{"compound": "Sc2ZnHfO6", "space_group": "R3", "method": "r2SCAN meta-GGA", "remark": "without LO-TO splitting", "highest optical phonon frequency at Γ [cm-1]": 678}
{"compound": "Mg4Rb2KCsP4", "space_group": "I4mm, #107", "system": "+2% biaxial strain in the (100) plane, other dimensions held", "method": "DFT-LDA", "E_strained − E_unstrained [meV atom⁻¹]": 4.640, "average of the two in-plane principal stresses (tension taken as positive) [GPa]": 1.350}
{"compound": "MgZn2Se3", "space_group": "Pmn21", "method": "HSE06 hybrid DFT", "computed minimum direct band gap [eV]": 2.711}
{"compound": "Hg2Ge2N3As", "space_group": "C2, #5", "method": "r2SCAN+rVV10", "computed energy band gap [eV]": 0.0}
{"compound": "Zn3Au2IrZr3", "space_group": "P-62m, #189", "method": "DFT-LDA", "V/N [Å^3/atom]": 17}
{"compound": "Zn2MgO3", "space_group": "P3m1, #156", "system": "+4.5% biaxial strain in the (0001) plane", "observed": "Zn2MgO3 (alloy, P63mc): band gap 3.99 eV (film, optical transmission)", "method": "HSE06 hybrid DFT", "computed minimum direct band gap [eV]": 2.799}
{"compound": "SnAuCu", "space_group": "I4/mmm, #139", "method": "DFT (PBEsol)", "electronic density of states near the Fermi level (within about 0.2 eV) [states/eV per atom]": 0.288}
{"compound": "TaNb3", "space_group": "Fm-3m, #225", "method": "DFT (PBEsol)", "lowest Γ-point phonon frequency excluding acoustic modes (imaginary reported as negative) [cm-1]": 143.9, "electronic MFP λe (T = 300 K) [nm]": 2.904}
{"compound": "HgZnTe2", "space_group": "P3m1, #156", "system": "+3% biaxial strain in the (11-20) plane", "method": "r2SCAN meta-GGA", "remark": "doubtful: the gap is so narrow that the bands may be crossed or inverted", "computed minimum direct band gap [eV]": 0.051}
{"compound": "Ag2SrSe2", "space_group": "P-3m1, #164", "method": "optB88-vdW", "remark": "without LO-TO splitting", "highest optical phonon frequency at Γ [cm-1]": 162}
{"compound": "HfSn2O6", "space_group": "P-31m", "method": "N12", "computed minimum direct band gap [eV]": 3.150}
{"compound": "Zn2Ca2Ba", "space_group": "Cmmm, #65", "method": "PET-OMat-S (machine-learned potential)", "remark": "without LO-TO splitting", "highest optical phonon frequency at Γ [cm-1]": 160}